Simulation summary

When Y3PtZn3Si2 (P-62m, No. 189) is calculated with GGA-PBEsol, the volume is 18.6 Å³/atom.
We ran r²SCAN on ordered Mg0.25Hg0.75Te (I-42m, No. 121) and found that its bulk modulus is 39 GPa.
We ran PET-OMat-S (machine-learned potential) on AgCuZnPbSe4 (I-4, No. 82) and found that its shear modulus (Hill average) is 14.53 GPa, its Young's modulus (Hill average) is 39.63 GPa, its elastic constant C11 is 60.37 GPa, its elastic constant C12 is 43.15 GPa, its elastic constant C13 is 42.33 GPa and its elastic constant C33 is 58.33 GPa.
We ran r2SCANh on In5P2AsSb2 (R3m) and found that its computed band gap is 0.00 eV.
When chalcopyrite BeGeN2 (+0.8% biaxial strain in the (001) plane) is calculated with r²SCAN, the computed band gap is 3.78 eV. Measurements on unstrained BeGeN2 (Pmc21) find a band gap of 4.9 eV (powder, diffuse reflectance).
We ran PET-OMAD-S (machine-learned potential) on SrLaSi2 (Cmcm, No. 63) and found that its energy of formation is -0.67 eV/atom.
We ran GGA-PBEsol on Ti4AgAl3 (Pmmm, No. 47) (remark: without LO-TO splitting) and found that its top optical phonon is 319 cm-1.
When Ti2Hg (I4/mmm, No. 139) is calculated with r²SCAN, the lowest optical phonon at the zone centre (negative if imaginary) is 94.31 cm⁻¹.
When W3VCN (Imm2) (-3% biaxial strain in the (010) plane) is calculated with optB86b-vdW, the density of states within about 0.2 eV of the Fermi level is 0.394 states/eV per atom.
We ran r²SCAN on ordered Hf0.5Zr0.5O2 (P-4m2, No. 115) (at 5 GPa) and found that its change in volume is -2.424 %.
When zinc-blende HgSe (-1.5% uniaxial strain along [111], other dimensions held) is calculated with PBEsol+D3(BJ) (remark: without LO-TO splitting), the top optical phonon is 142 cm-1. In the lab, unstrained HgSe (F-43m) shows a highest zone-centre phonon of 133 cm⁻¹ (90 K, Raman scattering).
When Rb4AuCl3 (Pm-3m) is calculated with GGA-PBEsol, the mean electron mass is 0.62 m_e.
When ordered Mg0.25Cd0.75S (P-43m, No. 215) (-2.4% biaxial strain in the (001) plane, other dimensions held) is calculated with DD-PBE0, the computed smallest direct gap is 3.102 eV.
When Li2Al2SeS3 (C2, No. 5) is calculated with r2SCAN+D4, the computed band gap is 3.84 eV.
When YZr2NbO8 (I-4) is calculated with GGA-PBEsol, the static permittivity is 34.2.
We ran r²SCAN on AgPdGa (P-6m2, No. 187) (remark: without LO-TO splitting) and found that its top optical phonon is 214 cm-1.
When LiFeF4 (I-4, No. 82) is calculated with HISS (remark: doubtful), the hole mass (harmonic mean over directions) is 3.848 m_e.
We ran SOGGA on Li2TaNbO6 (Imm2, No. 44) (remark: doubtful: it includes the strain energy of another functional's geometry) and found that its energy of formation is -2.56 eV/atom.
We ran PET-OMat-S (machine-learned potential) on Ag2CdHfS2Te2 (Fmm2) and found that its volume is 29.3 Å³/atom.
We ran SevenNet-l3i5 (machine-learned potential) on Ga4GeO4 (I-4) and found that its energy of formation is -1.15 eV/atom.
We ran LDA on AgGaPH (P3m1, No. 156) and found that its volume is 14.5 Å³/atom.
When Z-phase TaCrN (P4/nmm) (-1.5% biaxial strain in the (001) plane) is calculated with GGA-PBEsol, the density of states within about 0.2 eV of the Fermi level is 0.328 states/eV per atom, the energy relative to the unstrained cell is 12.77 meV/atom and the mean in-plane stress, positive in tension is -13.29 GPa.
We ran GGA-PBEsol on WNi2 (Cmcm, No. 63) and found that its density of states within about 0.2 eV of the Fermi level is 0.447 states/eV per atom, its shear modulus (Hill average) is 106.7 GPa, its Young's modulus (Hill average) is 284.3 GPa, its Drude plasma energy (mean over directions) is 3.348 eV, its resistivity times mean free path, ρλ (mean over directions) is 15.96 10⁻¹⁶ Ω m² and its Poisson's ratio (Hill average) is 0.332.
We ran r²SCAN on AlSiCN (P3m1, No. 156) (+3% biaxial strain in the (11-20) plane, other dimensions held) and found that its energy relative to the unstrained cell is 29.74 meV/atom and its mean in-plane stress, positive in tension is 14.65 GPa.